Computed values

ordered Ga0.125Al0.875N (No. 42); TASK; theoretical widest gap near the Fermi level: 4.438 eV; theoretical gap between filled and empty levels: 4.438 eV
K2SCl6 (No. 12); CAM-B3LYP; theoretical widest gap near the Fermi level: 5.316 eV; theoretical gap between filled and empty levels: 5.316 eV
K2AgBi (No. 63); HSE06 hybrid DFT; theoretical widest gap near the Fermi level: 1.339 eV; theoretical gap between filled and empty levels: 1.339 eV
GaPOS3 (P1), Cl substituting for O, 16.7% Cl; HISS; theoretical widest gap near the Fermi level: 2.070 eV; theoretical gap between filled and empty levels: 2.070 eV; net spin moment of the cell: 1 μB; largest spin moment on one atom: 0.282 μB
In3Ga2Al2As7 (No. 119), Hg_Al defect, 1/4 substitution; HSE06 hybrid DFT; theoretical widest gap near the Fermi level: 0.702 eV; theoretical gap between filled and empty levels: 0.000 eV
CsAg3F6 (P1), neutral F vacancy (site 5 of 6), 30-atom cell; N12; theoretical widest gap near the Fermi level: 1.724 eV; theoretical gap between filled and empty levels: 0.000 eV
SrBi2Al2O7 (No. 155); SOGGA; theoretical widest gap near the Fermi level: 3.433 eV; theoretical gap between filled and empty levels: 3.433 eV
Rb2Cu2HfTe4 (No. 21); ωB97X; theoretical widest gap near the Fermi level: 6.551 eV; theoretical gap between filled and empty levels: 6.551 eV
In5AlAs6 (C2), neutral In vacancy (site 1 of 5), 36-atom cell; HSE06 hybrid DFT; theoretical widest gap near the Fermi level: 0.571 eV; theoretical gap between filled and empty levels: 0.000 eV
hexagonal lithium peroxide (No. 194), Au_Li defect (site 2 of 2), 6.25% Au doping; HSE06 hybrid DFT; theoretical widest gap near the Fermi level: 3.882 eV; theoretical gap between filled and empty levels: 3.882 eV [expt.: undoped LiO (P63/mmc): optical gap 3.0 eV (powder, 295 K, UV/Vis diffuse reflectance)]
K2CaHfSe4 (No. 10), Sr_K defect (site 2 of 2), 1/8 substitution; HSE06 hybrid DFT; theoretical widest gap near the Fermi level: 1.822 eV; theoretical gap between filled and empty levels: 0.000 eV
Hg3As2Cl2 (No. 2), neutral V_As defect, 35-atom simulation cell; HSE06+D3(BJ); theoretical widest gap near the Fermi level: 1.230 eV; theoretical gap between filled and empty levels: 0.000 eV